First-principles data

## Ge2NBr in Pmn21, sheet, 1 layer
rev-vdW-DF2 results
average nearest-neighbor distance: 2.177 Å
thickness d from the bottommost to the topmost atom: 7.972 Å
length of lattice vector a: 3.463 Å
b: 4.195 Å

## Zr₂CN in #166
PBEsol results
length of lattice vector a: 3.264 Å
lattice constant c: 15.99 Å

## (100) PdNiGe₂ surface in #31, 5.3 Å film
PBE results
work function φ: 4.4 eV

## ordered SnAs₀.₂₅P₀.₇₅ in #221
PBE results
DOS near EF (about ±0.4 eV): 0.356 states/eV per atom
GH: 36.78 GPa
aggregate Young's modulus Y (VRH): 94.15 GPa
highest Γ-point phonon frequency of the simulation cell: 201.4 cm⁻¹
E_mix (ref. SnP and SnAs, both Fm3̄m): 10.98 meV per atom
isotropic Poisson ratio (VRH): 0.280

## GeAsSe in #52, 2D sheet, 2 layers
r2SCAN+D3(BJ) results
electron effective mass: 0.70 m₀

## GaTe in R3m, sheet, 1 layer
HSE06@PBE results
VBM depth below vacuum: 5.7 eV
experimental value: GaTe (C2/m): ionisation energy 4.95 eV

## PtPdCo2Si4 in Pm
MACE-MPA-0 (machine-learned potential) results
mean atomic volume: 13 Å³ per atom

## MoW3O12 in Im-3m
CHGNet 0.3.0 (machine-learned potential) results
mean atomic volume: 14 Å³ per atom

## ordered Hf₀.₅Zr₀.₅GeO₄ in #5, neutral Hf(Ge) (site 2 of 2), 24-atom cell, from the pure elements
LAK results
remark: doubtful: it includes the strain energy of another functional's geometry
energy of formation: -5.2 eV

## argutite (germanium oxide), (100) surface, 11.1 Å film
revPBE+D3(BJ) results
CBM depth below vacuum: 6.2 eV

## hafnium orthosilicate in #216, Ag(Si), 1 in 4
PBEsol results
substitution energy E_sub: 12.3 eV

## PtSSe in #11, 2D sheet, 3 layers
vdW-DF-cx results
VBM depth below vacuum: 5.1 eV

## face-centered cubic actinium, Cs(Ac), 3.7% Cs
PBEsol results
remark: doubtful
DOS near EF (about ±0.4 eV): 1.586 states/eV per atom

## ordered Mg₀.₂₅Cd₀.₂₅Zn₀.₅S in #160
PBE results
length of lattice vector a: 3.972 Å
lattice constant c: 39.22 Å

## LuLa, slab model of the (112̄0) surface, about 11 Å thick
PBEsol results
work function φ: 2.9 eV

## K₂PdBr₃Cl in #38
HSE06 results
computed energy gap: 2.6 eV

## W3Ge2Si4 in C2/m, (100) surface, 16.0 Å film
PBE results
surface energy γ: 2.1 J m-2

## Ta2W2CN3 in P3m1, O substituting for N (next to 6 W), 1 in 12
PBEsol results
substitution energy E_sub: 0.5 eV

## (110) W₂Cr₅ surface in #12, 12.0 Å film
PBEsol results
remark: doubtful
average nearest-neighbor distance: 2.415 Å
slab thickness d between the centres of the outermost atoms: 10.94 Å
minimum distance between any two atoms: 2.354 Å

## (010) ordered Hf₀.₅Ti₀.₅Si₀.₅Ge₀.₅ surface in #6, 5.5 Å film
PBEsol results
average nearest-neighbor distance: 2.529 Å
slab thickness d between the centres of the outermost atoms: 4.091 Å
minimum distance between any two atoms: 2.461 Å

## MgZn₂S₂Se in #119
PBE results
heat of formation: -1.0 eV/atom

## In₆TeSe₂S₃ in #8, 2D sheet, 2 layers
LDA results
remark: doubtful
VBM depth below vacuum: 6.1 eV

## 1T-SnSSe, 2D sheet, 1 layer
PBE0@PBE results
remark: doubtful
VBM depth below vacuum: 6.8 eV

## (110) zinc-blende boron monophosphide surface in #216, 11.3 Å film
HSE06@PBE results
computed energy gap: 1.1 eV
experimental value: bulk BP (F-43m): band gap 2.0 eV (300 K)